First-principles data

We ran DFT-r2SCAN on monoclinic Li₂₄CoNb₇O₃₂ (Cm) and found that its volume is 9.2 Å³/atom. Experimentally, LaCuO2 (R-3m) has a volume of 18.10 Å³/atom (diffraction). We ran DFT-r2SCAN on delafossite LaCuO₂ and found that its volume is 18.1 Å³/atom. When ScTaO4 (Cmc21) is calculated with DFT-r2SCAN, the volume is 12.6 Å³/atom. We ran DFT-r2SCAN on triclinic BaSr₇Cr₈O₃₂ (P1) and found that its volume is 14.6 Å³/atom. Measurements on MgMn2O4 (I41/amd) find a volume of 10.88 Å³/atom (diffraction). We ran DFT-r2SCAN on MgMn2O4 (I41/amd) and found that its volume is 10.8 Å³/atom. We ran r²SCANh on monoclinic Mg₁₆InGa₇P₈N₃₂ (Cm) and found that its volume is 11.0 Å³/atom. We ran DFT-r2SCAN on orthorhombic Dy₂Au₃Ga₅ (Ibam) and found that its volume is 19.2 Å³/atom. When cubic Ba₂ZnTeO₆ (Fm-3m) is calculated with r²SCAN+rVV10, the volume is 13.4 Å³/atom. We ran DFT-r2SCAN on rhombohedral Ta₁₂Al (R-3m) and found that its volume is 18.2 Å³/atom. Experimentally, SnHPO3 (Cc) has a volume of 14.62 Å³/atom (295 K, diffraction). We ran r²SCAN+rVV10 on monoclinic stannous phosphite (Cc) and found that its volume is 14.0 Å³/atom. We ran HSE06+D3 on monoclinic GeSiSe₃ (P2₁/c) and found that its volume is 24.2 Å³/atom. We ran r²SCAN+rVV10 on orthorhombic Ba₂InO (Cmcm) and found that its volume is 28.7 Å³/atom. We ran DFT-PBEsol on monoclinic Hf₂Ti₂N₃ (C2/m) and found that its volume is 11.8 Å³/atom. When tetragonal Y₅S₄ (I4/m) is calculated with DFT-PBEsol, the volume is 22.1 Å³/atom. When rhombohedral Li₆CdPb (R-3m) is calculated with r²SCAN+rVV10, the volume is 18.2 Å³/atom. When HgTeI (C2/m) is calculated with r²SCAN+rVV10, the volume is 36.8 Å³/atom. When tetragonal BaTl₈ (I4/mmm) is calculated with r²SCAN+rVV10, the volume is 31.3 Å³/atom. We ran DFT-r2SCAN on cubic V₆CoSi (Pm-3) and found that its volume is 12.6 Å³/atom. We ran DFT-r2SCAN on tetragonal Nb₇InGa₂₄ (P4/mmm) and found that its volume is 16.1 Å³/atom. We ran r²SCAN+rVV10 on orthorhombic LaSn₂ (Cmmm) and found that its volume is 29.1 Å³/atom. Measurements on KCuO (I4/mmm) find a volume of 19.82 Å³/atom (diffraction). We ran r²SCAN+U on tetragonal KCuO (I4/mmm) and found that its volume is 19.5 Å³/atom. We ran DFT-HSE06 on Tm2CuGe2O8 (Cm) and found that its volume is 11.8 Å³/atom. When orthorhombic Sr₃ZnSn₂ (Pnma) is calculated with DFT-r2SCAN, the volume is 33.9 Å³/atom. When orthorhombic ScPtSi (Pnma) is calculated with DFT-PBEsol, the volume is 16.3 Å³/atom. When K4Hf5O12 (P-3m1) is calculated with DFT-HSE06, the volume is 14.4 Å³/atom. When hexagonal Sc₂MgO (P6₃/mmc) is calculated with r²SCAN+rVV10, the volume is 17.3 Å³/atom. We ran DFT-r2SCAN on Ta3Rh (Pm-3n) and found that its volume is 17.0 Å³/atom. When monoclinic CuMg₂V₂O₈ (P2₁/c) is calculated with r²SCAN+U+rVV10, the volume is 10.9 Å³/atom. We ran B3LYP on tetragonal Si₁₅CS₃₂ (I-4) and found that its volume is 23.5 Å³/atom. When orthorhombic MoAl₆ (Cmcm) is calculated with DFT-r2SCAN, the volume is 16.6 Å³/atom. When cubic Na₃Pd₂₀P₆ (Fm-3m) is calculated with DFT-r2SCAN, the volume is 15.2 Å³/atom. When tetragonal Li₂WF₆ (P4₂/mnm) is calculated with r²SCAN+U, the volume is 11.1 Å³/atom.